[MACE-MPA-0 (machine-learned potential)] W2TeMoO12 (space group No. 47): highest zone-centre vibration of the computed cell = 975.0 cm⁻¹
[PET-MAD-S 1.6 (machine-learned potential)] TiSiC2 (space group P3m1) (remark: without LO-TO splitting): top optical phonon = 788 cm⁻¹
[PET-OMAD-S (machine-learned potential)] InAl3N4 (space group P3m1): energy of formation = -1.04 eV per atom
[r2SCAN] Ta2NbN3 (space group No. 189): density of states within about 0.4 eV of the Fermi level = 0.099 states/eV per atom
[PET-OMat-S (machine-learned potential)] TiMoFe2 (space group P4/mmm): elastic constant C44 = 105.0 GPa, Poisson's ratio (Hill average) = 0.307, longitudinal speed of sound in a polycrystal = 6.157 km/s, transverse speed of sound in a polycrystal = 3.247 km/s, elastic Debye temperature = 461.1 K
[r2SCAN] chalcopyrite CdSnP2 (space group No. 122): lattice constant a = 5.933 Å, lattice constant c = 11.60 Å, density = 4.769 g/cm³, mean distance to the nearest neighbour = 2.536 Å, shortest distance between two atoms = 2.522 Å [expt.: a = 5.9, c = 11.52 Å, density 4.86 g/cm³ (chalcopyrite, from lattice constants)]
[MACE-MPA-0 (machine-learned potential)] (111) Ag3Pd surface (space group No. 221), 4.7 Å thick layer: surface energy = 0.84 J/m²
[MACE-MPA-0 (machine-learned potential)] GeSc2TeS3 (space group No. 44) (remark: doubtful: the cell and its end members may not have kept one structure): energy of mixing from GeSc2Te4 and GeSc2S4 in the I-4m2 structure = 90.01 meV/atom
[PBE+D3(BJ)] In3PSb2 (space group Imm2), (010) surface, 6.7 Å film: electron affinity = 4.46 eV
[PBE] ScAlCl6 (space group No. 148): energy of formation = -1.73 eV per atom
[HSE03] ZrSn2S6, 2D slab: ionization potential = 7.17 eV
[PBEsol] (100) Ti2GeSi3 surface (space group No. 5), 6.3 Å thick layer: surface energy = 1.98 J/m²
[PBE] B2NP (space group R3m): volume = 8.9 Å³ per atom
[LAK] (110) Ta2O5 surface (space group No. 65), 11.1 Å thick layer: electron affinity = 3.75 eV [expt.: Ta2O5 (phase not stated): electron affinity 3.3 eV]
[PBEsol] Ti6C5N (space group No. 164), Hf_{Ti} (site 3 of 3), x_Hf = 4.17%: density of states within about 0.4 eV of the Fermi level = 0.213 states/eV per atom
[PBE] (11-20) α-LiGaO2 surface, 4.4 Å thick layer: calculated smallest direct gap = 2.112 eV [expt.: bulk LiGaO2 (Pna21): band gap 5.6 eV (powder, optical band gap)]